According to r2SCAN+U, triclinic K2Mn(SO4)2·2H2O (space group P-1) has an energy of formation of -1.73 eV per atom. As measured, K2Mn(SO4)2(H2O)2 (phase not stated) has a formation enthalpy of -743.7 kcal/mol, or -1.697 eV/atom (298 K).
At the DFT (PBE) level, tetragonal Ni2Sb2TiZn (space group I-42d) shows a density of 7.46 g/cm³, a cohesive energy of 3.97 eV/atom and a states at Fermi level of 0.02 per eV per atom.
At the r2SCAN meta-GGA level, monoclinic Hg3Li2O3 (space group Cm) shows a density of 8.33 g/cm³, an energy above competing phases of 38 meV/atom and a cohesive energy of 2.62 eV/atom.
At the r2SCAN+rVV10 level, Cs3Cu2O4 (space group Cmcm) shows a net moment of 0.00 μB per atom.
According to r2SCAN meta-GGA, LiAlO2 (space group Pna21) has a volume of 10.1 Å³ per atom. In the lab, LiAlO2 (P41212) shows a volume of 10.52 Å³/atom (diffraction).
At the r2SCAN meta-GGA level, cubic rubidium hexafluorogermanate shows a volume of 17.1 Å³ per atom. When Rb2GeF6 (P63mc) is measured, the volume is 16.35 Å³/atom (diffraction).
At the DFT (PBE) level, cubic Fe4LaY (space group F-43m) shows an energy of formation of 0.03 eV per atom.
At the r2SCAN meta-GGA level, orthorhombic K2NaO6Os (space group Imm2) shows an energy of formation of -1.42 eV per atom.
At the r2SCAN+rVV10 level, rhombohedral chromium silicon tritelluride (space group R-3) shows a calculated least direct gap of 0.96 eV. In the lab, it shows a smallest direct gap of 1.2 eV.
According to r2SCAN+rVV10, orthorhombic BiKPb (space group Pnma) has a density of 6.87 g/cm³, an energy above competing phases of -37 meV/atom, a cohesive energy of 2.56 eV/atom and a states at Fermi level of 0.08 per eV per atom.
At the r2SCAN meta-GGA level, rhombohedral Cu4Hf3O8 (space group R-3m) shows a density of 7.30 g/cm³, an energy above competing phases of 191 meV/atom and a cohesive energy of 6.12 eV/atom.
According to r2SCAN meta-GGA, hexagonal Os3Sc2Si (space group P6_3/mmc) has a largest atomic moment of 0.47 μB, a magnetisation of 0.18 T, a size of the spin polarisation at Fermi level of 26 % and a lead of parallel spins over the best other order of 3 meV per magnetic atom.
According to HSE06 hybrid DFT, Na2TlInTe4 (space group I-4) has an energy of formation of -0.61 eV per atom.
At the HSE06 hybrid DFT level, tetragonal BiIO2Zn (space group P4mm) shows a calculated least direct gap of 3.34 eV.
According to DFT (PBE), MgAuGa (space group P-62m) has a volume of 18.4 Å³ per atom. In experiments on it, the volume is 17.62 Å³/atom (296 K, diffraction).
According to r2SCAN+rVV10, Ne2MoS2 (space group P3m1) has a density of 3.50 g/cm³, an energy above competing phases of 24 meV/atom and a cohesive energy of 3.03 eV/atom.
According to r2SCAN+U, orthorhombic CaCl6Mn2 (space group Pnnm) has a volume of 24.4 Å³ per atom.
At the r2SCAN meta-GGA level, monoclinic MoO4Pt (space group C2/c) shows an energy of formation of -1.50 eV per atom.
According to r2SCAN+rVV10, Li2CdCl4 (space group Pc) has a volume of 21.8 Å³ per atom.
According to DFT (PBE), rhombohedral lutetium carbodiimide (space group R32) has a volume of 15.6 Å³ per atom. Measurements on it find a volume of 15.16 Å³/atom (293 K, diffraction).
According to r2SCAN meta-GGA, monoclinic As4CsGaSi3 (space group Cm) has a net moment of 0.00 μB per atom.
At the DFT (PBE) level, cubic Ru7Sm (space group Fm-3m) (remark: 4f levels left out) shows a calculated band gap of 0.00 eV.
At the r2SCAN meta-GGA level, rhombohedral Mn2SeTe (space group R-3m) shows an energy of formation of -0.69 eV per atom.
According to r2SCAN meta-GGA, cubic Hf2N4Ti (space group Fd-3m) has a net moment of 0.00 μB per atom.